{"formula": "HgP2", "sg": "Pna21, No. 33", "case": "(100) surface, film 14.7 angstroms in thickness", "xc": "r2SCAN", "surface energy per unit area [J m⁻²]": 0.38}
{"formula": "Mg2GeO4", "sg": "Imma, No. 74", "case": "Bi at the Ge position (BiGe), with 12.5% bismuth", "xc": "HSE06", "calculated occupied-unoccupied gap [eV]": 1.034, "net μ_spin per cell [μB]": 1, "largest local magnetic moment (spin contribution) [μB]": 0.182}
{"formula": "NbVO5", "sg": "P4/nmm", "xc": "PBEsol", "calculated widest gap in the density of states around EF [eV]": 1.665, "calculated occupied-unoccupied gap [eV]": 1.665}
{"formula": "ZrPdIn2", "sg": "Cmcm, No. 63", "xc": "r2SCAN-L", "density of states within about 0.2 eV of the Fermi energy [states/eV per atom]": 0.584}
{"formula": "Na2H6N4C4O5F", "sg": "Cm, No. 8", "case": "intermediate defect pair", "xc": "HSE06", "remark": "doubtful: it includes the strain energy of another functional's geometry", "pair interaction energy E_int (negative values indicate attraction) [eV]": -0.881}
{"formula": "Cr5S8", "sg": "C2/m", "case": "P substituting for S (site 2 of 3), 1 in 16", "xc": "r2SCAN", "remark": "not the ground state", "unit-cell parameter a [angstrom]": 11.20, "b [angstrom]": 6.857, "c-axis lattice parameter [angstrom]": 8.055, "average bond length at the dopant site (3 nearest neighbors) [angstrom]": 2.355, "volumetric strain based on volume per atom [%]": -0.733}
{"formula": "Sr2TaN3", "sg": "C2/c, No. 15", "xc": "HSE06", "minimum interatomic distance [angstrom]": 1.892}
{"formula": "Zr3RuZn2", "sg": "P4/mmm, No. 123", "xc": "PET-OMAD-S (machine-learned potential)", "shear modulus (VRH average) [GPa]": 43.61, "Young's modulus (Voigt–Reuss–Hill average) [GPa]": 117.4, "stiffness matrix element C11 [GPa]": 172.5, "stiffness matrix element C12 [GPa]": 105.3, "stiffness matrix element C13 [GPa]": 110.3, "stiffness matrix element C33 [GPa]": 146.6}
{"formula": "V2NAs", "sg": "P63/mmc, No. 194", "case": "Sn at the vanadium position (Sn_V), sublattice concentration 1/16", "xc": "PBEsol", "density of states within about 0.4 eV of the Fermi energy [states/eV per atom]": 0.753}
{"formula": "Zr2VSe6", "sg": "R-3", "case": "sheet, 1 layer", "xc": "PET-OMat-S (machine-learned potential)", "remark": "doubtful: it includes the strain energy of another functional's geometry", "heat of formation [eV atom⁻¹]": -1.08}
{"formula": "NiZnAs", "sg": "P4/nmm, No. 129", "case": "(001) surface, film 5.5 angstroms in thickness", "xc": "r2SCAN", "avg. NN distance rNN [angstrom]": 2.485, "slab thickness d between the centres of the outermost atoms [angstrom]": 3.239, "minimum interatomic distance [angstrom]": 2.452}
{"formula": "Rb2Mn3Se4", "sg": "Ibam, No. 72", "xc": "r2SCAN", "remark": "not the ground state", "largest local magnetic moment (spin contribution) [μB]": 4.495}
{"formula": "tetragonal WO3", "sg": "P4/ncc, No. 130", "case": "Ru at the W position (RuW), sublattice concentration 1/8", "xc": "AK13", "remark": "doubtful: the moment doesn't fit the electron count, so bands are partly filled on this k-mesh", "net μ_spin per cell [μB]": 1.778, "largest local magnetic moment (spin contribution) [μB]": 1.031}
{"formula": "BeAg2Cl4", "sg": "I-42m, No. 121", "xc": "PBEsol", "heat of formation [eV atom⁻¹]": -0.87}
{"formula": "TaW2Mo4", "sg": "I4mm, No. 107", "case": "(110) surface, film 11.1 angstroms in thickness", "xc": "PBEsol", "workfunction [eV]": 4.66}
{"formula": "Zr4SnSe10", "case": "neutral Se vacancy (site 4 of 5) in a sheet, 30-atom cell", "xc": "optPBE-vdW", "calculated widest gap in the density of states around EF [eV]": 0.690, "calculated occupied-unoccupied gap [eV]": 0.690}
{"formula": "C15 TaV2", "sg": "Fd-3m, No. 227", "case": "Bi at the Ta position (Bi_Ta), with 25% bismuth", "xc": "LAK", "density of states within about 0.4 eV of the Fermi energy [states/eV per atom]": 1.000}
{"formula": "SmNi2Ge2", "sg": "I4/mmm", "case": "(100) surface, 4.1 Å film", "xc": "r2SCAN", "density of states within about 0.2 eV of the Fermi energy [states/eV per atom]": 1.073, "near-EF spin polarization [%]": 48.60, "largest local magnetic moment (spin contribution) [μB]": 5.384}
{"formula": "TaV8Mo", "sg": "C2/m", "xc": "PBEsol", "density of states within about 0.4 eV of the Fermi energy [states/eV per atom]": 1.397, "enthalpy of mixing ΔH_mix from the C2/m end members V9Mo and Ta9Mo [meV atom⁻¹]": 20.70}
{"formula": "Zr2Pd9Zn", "sg": "P4/mmm, No. 123", "case": "Ti at the Zr position (TiZr), sublattice concentration 1/4", "xc": "mBEEF", "remark": "doubtful: it includes the strain energy of another functional's geometry", "energy of substitution [eV]": 0.79}
{"formula": "MgCdZn3Te5", "sg": "Imm2, No. 44", "xc": "vdW-DF-C09", "calculated widest gap in the density of states around EF [eV]": 1.248, "calculated occupied-unoccupied gap [eV]": 1.248}
{"formula": "YScSe2", "sg": "R3m", "case": "(11-20) surface, 5.7 Å film", "xc": "r2SCAN+SOC", "remark": "doubtful: it includes the strain energy of another functional's geometry", "surface energy per unit area [J m⁻²]": 0.99}
{"formula": "Mg5Zn4", "sg": "I4/mmm, No. 139", "xc": "HSEsol", "density of states within about 0.2 eV of the Fermi energy [states/eV per atom]": 0.317}
{"formula": "Mg5Pt3", "sg": "I4/mcm, No. 140", "case": "(101) surface, film 7.0 angstroms in thickness", "xc": "LDA", "workfunction [eV]": 3.46}
{"formula": "In3PAs2", "sg": "Pm, No. 6", "case": "S at the P position (SP) (site 1 of 2), sublattice concentration 1/4", "xc": "HSE06", "calculated widest gap in the density of states around EF [eV]": 0.351, "calculated occupied-unoccupied gap [eV]": 0.000, "measured": "undoped In3PAs2 (alloy, F-43m): band gap 0.7 eV (0 K, transmission edge and photoluminescence)"}
{"formula": "Ga2AlAsSb2", "sg": "P2", "case": "P substituting for Sb (site 3 of 3), 1 in 8", "xc": "LDA", "remark": "doubtful: it includes the strain energy of another functional's geometry", "energy of substitution [eV]": -0.50}
{"formula": "Hf4TiZn5", "sg": "P4/mmm, No. 123", "xc": "PET-OMAD-S (machine-learned potential)", "heat of formation [eV atom⁻¹]": -0.23}
{"formula": "Pd2NiAu", "sg": "R-3m, No. 166", "case": "(11-20) surface, film 6.9 angstroms in thickness", "xc": "HSE06", "remark": "doubtful: it includes the strain energy of another functional's geometry", "surface energy per unit area [J m⁻²]": 1.45}
{"formula": "Sc4InBiO", "sg": "P21/m, No. 11", "case": "Mo at the Sc position (MoSc) (site 1 of 3), sublattice concentration 1/16", "xc": "PBEsol", "density of states within about 0.4 eV of the Fermi energy [states/eV per atom]": 0.798, "near-EF spin polarization [%]": -0.93, "net μ_spin per cell [μB]": 0.506, "largest local magnetic moment (spin contribution) [μB]": 0.593}
{"formula": "In3GaPSb3", "sg": "Cm, No. 8", "xc": "HSE06", "calculated VBM–CBM gap [eV]": 0.38}
{"formula": "Fe2Co2PtNi", "sg": "P-3m1", "xc": "WC", "density of states within about 0.2 eV of the Fermi energy [states/eV per atom]": 0.577, "near-EF spin polarization [%]": -41.86, "largest local magnetic moment (spin contribution) [μB]": 2.659}
{"formula": "LaAu5Ga2Sn", "sg": "P4/mmm, No. 123", "case": "neutral Sn-site vacancy (VSn), 36-atom supercell, referenced to the pure elements", "xc": "AM05", "remark": "doubtful: it includes the strain energy of another functional's geometry", "formation enthalpy [eV]": 1.52}